DFT results

At the PET-MAD-S 1.6 (machine-learned potential) level, Ag₄Au₅Zn (P2/m) (uniaxial [100] strain of +0.5%) shows a volume of 17.3 Å³/atom. According to MACE-MPA-0 (machine-learned potential), TiBi (P6₃/mmc) (initially P63/mmc) has an energy of formation of -0.06 eV/atom. According to mTASK, Ba₃CaHf₂Se₈ (P-3m1) has a calculated smallest direct gap of 3.369 eV. At the EAM (force field) level, CoNi₃Cu₄ (R3m) shows a bulk modulus of 141 GPa. According to HSE06, SnPtS₃Te (P3m1) (uniaxial [11-20] strain of +1.6%) has a density of states within about 0.2 eV of the Fermi level of 0.149 states/eV per atom. At the r2SCAN level, Na₂O (I4₁/amd) shows an onset of strong absorption (10 per μm) of 2.112 eV, a reflectance at 589 nm of 12.31 %, a refractive index at 589 nm of 1.932, an extinction coefficient at 589 nm of 0.466, a refractive index at 193 nm of 1.225 and an extinction coefficient at 193 nm of 0.511. According to PBEsol, Ni₂MoGe₂Si₄ (C222) has a volume of 13.6 Å³/atom. At the r²SCAN+D3(BJ) level, ZrSn₃Se₈ (Cm) shows a volume of 26.3 Å³/atom. At the PBEsol level, anti-Ruddlesden–Popper Ca₄Bi₂O (uniaxial [100] strain of +1%) shows a volume of 26.0 Å³/atom. At the HSE12+SOC level, fcc Ar shows a calculated band gap of 10.62 eV. Experimentally, it has a band gap of 14.16 eV (solid, 4.2 K, exciton absorption series limit). At the LDA level, B2 TiRu (Pm-3m) (+0.75% uniaxial strain along [111]) shows a calculated band gap of 0.00 eV. In experiments on unstrained TiRu (B2, Pm-3m), the band gap is 0 eV (a metal, no gap). At the r2SCAN level, Ba₂Nb₅O₉ (P4/mmm) (under biaxial strain of +2.25% in the (100) plane) shows a volume of 13.8 Å³/atom. Measurements on unstrained Ba2Nb5O9 (P4/mmm) find a volume of 13.29 Å³/atom (diffraction).